DFT results

Within DFT (PBEsol), hcp Ag (P63/mmc) (started as hcp) is found to have a density of 10.73 g/cm³, an average nearest-neighbour interatomic distance of 2.868 angstrom, a unit-cell parameter a of 2.870 angstrom, a c lattice constant of 4.681 angstrom and a shortest interatomic distance involving Ag of 2.868 angstrom. When it is measured, a = 2.93, c = 4.79 Å (diffraction). When Ag (phase not stated) is measured, the density is 10.5 g/cm³ (293 K, cubic).